Calculated properties

In experiments on Zr (Im-3m), the volume is 23.72 Å³/atom (diffraction). When zirconium (Zr) (Fm-3m) is calculated with SCAN, the volume is 23.1 Å³/atom.
As measured, Mo (Im-3m) has a volume of 15.57 Å³/atom (diffraction). When molybdenum (Mo) is calculated with EAM (force field), the volume is 15.6 Å³/atom.